Computed values

Ag by GGA-PBEsol → electronic DOS in a window of about ±0.2 eV centered on the Fermi energy 0.263 states/eV per atom, average Fermi velocity 14.16 10⁵ m/s, G_VRH 34.57 GPa, Hill-averaged Young's modulus 94.62 GPa, elastic stiffness constant C12 107.9 GPa, elastic stiffness constant C44 52.84 GPa; vs experiment: shear modulus 28 GPa (approximate), Young's modulus 76 GPa (fcc, 293 K), C12 92 GPa (cubic, 298 K), C44 46 GPa (fcc, single crystal)
barium zirconium titanium oxide (Ba2ZrTiO6) in No. 99, ε_[100] = -2%, uniaxial by rigid-ion Morse (force field) (remark: doubtful) → strain energy 4.663 meV per atom, stress along the uniaxial loading direction (positive for tension) -5.481 GPa
Li2ZrWO6 in R3 by GGA-PBE (remark: doubtful: it includes the strain energy of another functional's geometry) → formation energy -2.60 eV atom⁻¹
lanthanum ruthenium phosphide (LaRu4P12) in No. 204, -1.6% (111) biaxial strain by r²SCAN → volume per atom 15.2 Å3/atom
Al3B5N8 in No. 38 by r2SCAN+D3(BJ) → volume per atom 10.9 Å3/atom
hafnium molybdenum oxide (HfMoO4) in No. 7 by WC → calculated band-gap energy 0.00 eV
WSTe in P-6m2, at 3 GPa by r2SCAN+rVV10 (remark: doubtful: the gap is so narrow that the bands may be crossed or inverted) → calculated direct gap Eg,dir 0.376 eV
platinum nickel silicide (PtNiSi) in No. 216 by GGA-PBE → cell parameter a 5.613 angstrom, density 10.59 g/cm3, mean NN distance 2.431 angstrom
Fe4Co4CN in No. 123 by r²SCAN → density of states at the Fermi energy 0.701 states/eV per atom, spin polarisation near the Fermi level -71.64 %, maximum local spin moment 2.384 Bohr magnetons
cubic perovskite PbZrO3 by GGA-PBEsol → volume per atom 14.2 Å3/atom; vs experiment: PbZrO3 (Pbam): volume 14.27 Å³/atom (100 K, diffraction)
CO2 in No. 15 by r²SCAN → calculated direct gap Eg,dir 7.913 eV
zirconium titanium silicide (ZrTi3Si4) in No. 6, -0.75% (001) biaxial strain by GGA-PBEsol → calculated band-gap energy 0.00 eV